Simulation summary

Q: What does DFT-r2SCAN give for body-centered cubic Au?
A: The average volume per atom is 17.7 Å3/atom.
Experiment gives Au (Fm-3m) a volume of 16.88 Å³/atom (293 K, diffraction).

Task: estimate the MACE-MPA-0 (machine-learned potential) result for Re2Cr (P-3m1).
Answer: Voigt–Reuss–Hill shear modulus 63.80 GPa, E_Hill 175.5 GPa, elastic modulus C11 350.1 GPa, elastic modulus C12 196.7 GPa, elastic modulus C13 162.4 GPa and elastic modulus C33 370.1 GPa

Task: estimate the DFT (LDA) result for CdSiN2 (R3m) (+1% biaxial strain in the (0001) plane).
Answer: average volume per atom 11.9 Å3/atom

Task: estimate the DFT-r2SCAN result for Ga₂AlSb₃ (C2/m, #12) (-1% (001) biaxial strain).
Answer: calculated energy band gap 0.00 eV

Q: What does DFT-r2SCAN give for CsKO (F4̄3m, #216) (+0.8% (111) biaxial strain)?
A: The calculated Eg^dir is 2.814 eV.

Task: estimate the DFT-r2SCAN result for Ta₂MoLi (Fm3̄m, #225).
Answer: average volume per atom 16.2 Å3/atom

Task: estimate the HSE06@PBE result for Ba₂LaRuO₆ (P1̄, #2) (+2% uniaxial strain parallel to [100]).
Answer: net magnetic moment μ 0.30 μ_B/atom

Q: What does PBEsol0 give for anatase-type SnO₂?
A: The calculated energy band gap is 3.65 eV.
In experiments on SnO2 (rutile, P42/mnm), the band gap is 3.6 eV (direct, low temperature).

Task: estimate the HSE06@PBE result for Nb₂O₅ (Pmmn, #59) (-2% uniaxial strain parallel to [001]).
Answer: calculated Eg^dir 4.568 eV
In the lab, unstrained Nb2O5 (orthorhombic, Pbam) shows a band gap of 3.5 eV.

Task: estimate the SevenNet-0 (machine-learned potential) result for Li₂AuAs (Fm3̄m, #225) (remark: without LO-TO splitting).
Answer: ω_max(Γ) 305 cm⁻¹

Q: What does DFT-PBE give for alpha-BeO (+2.4% (0001) biaxial strain)?
A: The total energy per atom referenced to zero strain is 11.77 meV atom⁻¹ and the mean in-plane stress σ∥ (positive = tensile) is 11.04 GPa.

Task: estimate the PBEsol+D3(BJ) result for a 2D sheet of Zn₂PI (fixed Zn₂PBr cell) (remark: doubtful).
Answer: electron affinity 2.09 eV

Task: estimate the PET-OMat-S (machine-learned potential) result for InGa4AsSb4 (R3m) (-2% biaxial strain in the (0001) plane).
Answer: total energy per atom referenced to zero strain 7.256 meV atom⁻¹ and mean in-plane stress σ∥ (positive = tensile) -2.000 GPa

Q: What does DFT-PBEsol give for Li2NbBiO6 (R3) (+3.6% biaxial strain in the (0001) plane) (remark: doubtful: the gap is so narrow that the bands may be crossed or inverted)?
A: The calculated energy band gap is 0.13 eV.

Task: estimate the DFT-PBE result for Rb3Au3Sb2 (R-3m).
Answer: enthalpy of formation -0.46 eV/atom

Q: What does DFT-PBE give for ordered Ge₀.₈₁₂₅Si₀.₁₈₇₅ (Cm, #8) (-1% uniaxial strain parallel to [010])?
A: The total energy per atom referenced to zero strain is 0.945 meV atom⁻¹ and the uniaxial tensile stress (negative in compression) is -1.266 GPa.

Task: estimate the DFT-PBEsol result for ScHf₂Nb (Pmm2, #25) (-1% (001) biaxial strain).
Answer: a 3.048 Å, unit-cell parameter b 4.879 Å, c-axis lattice parameter 5.536 Å, volumetric mass density 9.980 g cm⁻³, mean nearest-neighbour (NN) spacing 2.979 Å and distance from niobium to the closest atom in its first coordination shell 2.944 Å

Task: estimate the DFT-PBE result for ordered Zr₀.₂Ti₀.₈N (I4/mmm, #139).
Answer: average volume per atom 10.2 Å3/atom

Q: What does DFT-PBEsol give for ordered Ga₀.₂₅Al₀.₇₅N (Cm, #8) (-1.2% (001) biaxial strain)?
A: The total energy per atom referenced to zero strain is 3.862 meV atom⁻¹ and the mean in-plane stress σ∥ (positive = tensile) is -4.772 GPa.

Q: What does DFT-PBEsol give for ZrMoCN (R3m, #160)?
A: The DOS near EF (about ±0.2 eV) is 0.387 states/eV per atom and the average Fermi velocity is 4.838 10⁵ m/s.

Task: estimate the HSE06@PBE result for KGaF₄ (I4/mcm, #140) (fixed KAuF₄ cell).
Answer: calculated Eg^dir 6.723 eV

Task: estimate the DFT-r2SCAN result for TiMn₂ (P6₃/mmc, #194) (remark: doubtful: it includes the strain energy of another functional's geometry).
Answer: enthalpy of formation 0.02 eV/atom
In the lab, TiMn2 (P63/mmc) shows a formation enthalpy of -87 kJ/mol (give or take 0.023, at 298 K, by drop calorimetry).

Q: What does DFT-PBEsol give for ScInSi₂O₇ (C2, #5) (-1% (010) biaxial strain)?
A: The a is 6.505 Å, the unit-cell parameter b is 8.681 Å, the c-axis lattice parameter is 4.670 Å, the volumetric mass density is 4.234 g cm⁻³, the mean nearest-neighbour (NN) spacing is 1.717 Å and the distance from silicon to the closest atom in its first coordination shell is 1.615 Å.

Q: What does mBJ give for ordered Ge₀.₂Si₀.₈ (R3m, #160)?
A: The average electron effective mass is 0.29 mₑ.

Task: estimate the DFT-PBEsol result for Pt₃Zn₃Sn₂ (Pmm2, #25) (-2% uniaxial strain parallel to [100]).
Answer: DOS near EF (about ±0.2 eV) 0.322 states/eV per atom, total energy per atom referenced to zero strain 0.870 meV atom⁻¹ and uniaxial tensile stress (negative in compression) -0.797 GPa

Task: estimate the RPBE result for ZrSiO₄ (F4̄3m, #216).
Answer: average volume per atom 24.1 Å3/atom
Experimentally, ZrSiO4 (I41/amd) has a volume of 10.99 Å³/atom (diffraction).

Task: estimate the rSCAN result for a 2D sheet of CuF₂.
Answer: hole conductivity effective mass (directional harmonic mean) 3.037 mₑ and largest local spin magnetic moment μ_spin 0.766 μB

Q: What does DFT-PBEsol give for wurtzite MgTe (P63mc) (started as Cmc21)?
A: The average volume per atom is 33.4 Å3/atom.
Measurements on MgTe (P63mc) find a volume of 33.00 Å³/atom (diffraction).

Q: What does WC give for ordered Mg₀.₅Zn₀.₅O (P4̄m2, #115) (-2.4% (110) biaxial strain)?
A: The average electron effective mass is 0.26 mₑ.

Task: estimate the MACE-MPA-0 (machine-learned potential) result for RuCoNiSi₆ (P3m1, #156) (+0.75% (0001) biaxial strain).
Answer: average volume per atom 13.9 Å3/atom

Task: estimate the DFT-r2SCAN result for W₂TeO₉ (Cmmm, #65).
Answer: average volume per atom 14.7 Å3/atom

Task: estimate the PET-OMAD-S (machine-learned potential) result for ordered In₀.₅Ga₀.₅P₀.₅Sb₀.₅ (P3m1, #156).
Answer: bulk modulus 55 GPa